First-principles data

With r²SCAN+rVV10, we obtain for PbLuMn$_{2}$Te$_{8}$ (Amm2) a modulus of rigidity of 11 GPa and a tensile modulus of 30 GPa.

With r²SCAN+rVV10, we obtain for MgRhTe (F-43m) a bulk elastic modulus of 106 GPa.

Calculations on Li$_{2}$GaGeO$_{3}$N (Pmn2$_{1}$) with HSE06 yield a calculated lowest direct bandgap of 3.41 eV and a mass density of 4.21 g/cm^3.

Calculations on Mg₂PtAuSnSb (R3m, No. 160) with PBEsol yield a formation energy of -0.58 eV/atom.

With r²SCAN, we obtain for the ZrCr$_{2}$(213) surface (I4$_{1}$/amd) a surface formation energy of 2.04 J m⁻².

With r²SCAN, we obtain for MnFe$_{8}$Rh$_{3}$ (Pmmm) a formation energy of -0.14 eV/atom.

When Ag3SbS3 (R3c) is measured, the formation enthalpy is -0.209 eV per atom (at 298 K, by electromotive force measurements). With r²SCAN+rVV10, we obtain for pyrargyrite (Ag$_{3}$SbS$_{3}$) a formation energy of -0.20 eV/atom.

With r²SCAN, we obtain for Zr4O7F (P-43m) an average volume per atom of 11.2 Å³ per atom.

When Nb4N3 (tetragonal, I4/mmm) is measured, the band gap is 0 eV (a metal, no gap). Calculations on gamma-Nb$_{4}$N$_{3}$ (I4/mmm) with r²SCAN yield a calculated E$_{g}$ of 0.00 eV.

With r²SCAN, we obtain for HfSiOTe$_{3}$ (Cmmm) an electronic contribution to the dielectric constant of 8.74, a frequency of the lowest-lying optical mode of 43 cm^-1, a highest Γ-point phonon frequency including LO–TO splitting of 791 cm^-1, a highest principal index of refraction of 3.04 and a max. principal BEC of Hf of 7.45 e.

With r²SCAN+rVV10, we obtain for Ba4Al4Si3As (P-6m2) a bulk elastic modulus of 53 GPa.

Calculations on the (102) surface of MnNi4Be3 (P4/mmm) with r²SCAN yield a surface formation energy of 2.59 J m⁻².